Simulation summary

Compound, Symmetry, System, Theory, Remark, Result, lab value
copper cadmium germanium sulfide (Cu2CdGeS4), "Pc, no. 7", -, r²SCAN+rVV10, -, atomic volume 20 Å^3/atom, Cu2CdGeS4 (Pmn21): volume = 19.85 Å³/atom (diffraction)
In5 Ni3 Y2, "Cmc2_1, no. 36", -, r2SCAN, -, ρ_calc 7.81 g cm⁻³; decomposition energy (negative if stable) 36 meV per atom; energy of cohesion 3.85 eV atom⁻¹; DOS(EF) 0.52 per eV per atom, -
Mo3 O8 Zn2, "P6_3mc, no. 186", vanadium incorporated on the Mo sublattice, "r²SCAN, against HSE06's band edges", -, donor ionization energy 1.98 eV; acceptor ionization energy 1.59 eV; deepest defect level measured from the nearest band edge 1.33 eV; defect emission peak energy 1.03 eV; classical barrier for nonradiative carrier capture 0.47 eV, -
SrNH, Pnma, -, r²SCAN+rVV10, -, magnetization M 0.0 μB per atom, -
Al1 Fe2 Tm1, "Pmma, no. 51", -, r2SCAN, 4f levels left out, calculated band gap 0.0 eV, -
Bi3GaO6, Cmc21, -, r²SCANh, -, formation energy per atom -1.4 eV atom⁻¹, -
Ca1 La2 Ni6, "P6/mmm, no. 191", -, r2SCAN, -, shear modulus μ 33 GPa; Young's modulus (Y) 88 GPa, -
Nd2ScSi2, P4/mbm, (310) surface, r2SCAN, -, workfunction 3.4 eV, -
cadmium dichloride (CdCl2), "R-3m, no. 166", spin polarisation off, r²SCAN+rVV10, -, calculated band gap 4.1 eV, "CdCl2 (R-3m): band gap = 6.4 eV (single crystal, near-normal-incidence reflectance)"
Co1 Cr1 Ga2, "Fm-3m, no. 225", -, r2SCAN, -, shear modulus μ 56 GPa; Young's modulus (Y) 146 GPa, -
SmCoGa4, Cmcm, (010) surface, RPBE, -, adsorption energy of atomic oxygen at the GGA-RPBE level -0.95 eV; RPBE ΔΔE_ads (O − CO) -0.31 eV, -
Hf3Tl, I4/mmm, -, r2SCAN, -, formation energy per atom 0.0 eV atom⁻¹, -
C3 Nb2 Ta1, "Immm, no. 71", -, r2SCAN, -, magnetization M 0.0 μB per atom, -
C3 N6 Sm2, "C2/m, no. 12", -, r²SCAN+rVV10, -, bulk elastic modulus 108 GPa, -
HfBi2, Pnnm, -, r2SCAN, -, surface energy for the energetically favored orientation and termination 0.31 J m-2; electron work function for the energetically most favorable surface orientation and termination 4.23 eV, -
O6 Sn2 Ti1(1 1 0) surface, "P-42_1m, no. 113", -, r2SCAN, -, ionization potential (IP) 7.8 eV, -